Compound, Symmetry, Case, Functional, Calculated E_g (direct) [eV], observed
c-trizirconium tetranitride, -, +2% (001) biaxial strain, HLE16, 0.788, "unstrained Zr3N4 (cubic Th3P4 type, I-43d): band gap 1.6 eV (direct; spectroscopy combined with theory, soft X-ray spectroscopy)"
MgZnTe2, P-4m2, -1.2% uniaxial strain along [001], HSE06, 2.469, -
rhombohedral NaSnAs, R3m, -, HSE06, 1.090, "NaSnAs (P63mc): smallest direct gap 0.76 eV (powder, diffuse reflectance)"
rhombohedral Ge3Si5, R3m, -, HSE06, 1.455, -
orthorhombic InGaS2, Pmn2_1, -2.4% strain applied along the [010] axis, HSE06, 2.964, -
tetragonal BeZn3Te4, P-4m2, -2.4% (100) biaxial strain, LDA, 1.386, -
Hg2Mg2Se3Te, P-4m2, -, B1WC, 1.027, -
tetragonal K3Zn2F7, I4/mmm, +1.6% (100) biaxial strain, LDA+U, 5.366, -
orthorhombic LaGaO3, Pnma, -, HSE06, 5.545, band gap 4.4 eV
monoclinic Ag2HgSnS3Se, Cm, -, LAK, 0.430, -
hexagonal InAl3Se4, P6_3mc, at the lattice parameters of InAl3Te4, DD-RSH-CAM, 1.637, -
GaPO4, Cmcm, on the lattice of GaVO4, r2SCAN+D3(BJ), 3.190, unstrained GaPO4 (P3121): band gap 7.1 eV
rhombohedral Ga2Al3N5, R3m, -, HSE12+SOC, 4.606, "Al0.6Ga0.4N (alloy, wurtzite, P63mc): band gap 4.72 eV (film, 295 K, optical transmission)"
orthorhombic In4GaAsSb4, Imm2, at a pressure of 4.5 GPa, HSE06, 0.613, -
orthorhombic CaCu2GeS4, I222, -, PBEsol, 1.244, -
tetragonal Sr3CaBr8, I4/mmm, -1.5% strain applied along the [001] axis, B1WC, 5.048, -
InGa3P4, Pm, at 6 GPa, MVS, 1.901, -
Ga7PAs6, R3m, -, r²SCAN, 1.090, -
rhombohedral K2TlAsI6, R3, -, DSH, 2.276, -
hexagonal LiMgP, P6_3mc, -, WC, 1.985, -
InAlP2, P3m1, -2.25% uniaxial strain along [0001], LDA, 1.497, "In0.5Al0.5P (zincblende random alloy, F-43m): smallest direct gap 2.6 eV (film, low-temperature optical absorption)"
hexagonal tungsten silicide, -, +1.6% strain applied along the [11-20] axis, HSE06, 1.058, -
monoclinic Ba3In2As3P, C2, -, r²SCAN, 1.272, -
rhombohedral zinc carbodiimide, R-3m, "(11-20)-plane biaxial strain: -2.4%, cell clamped out of plane", mBEEF, 4.064, -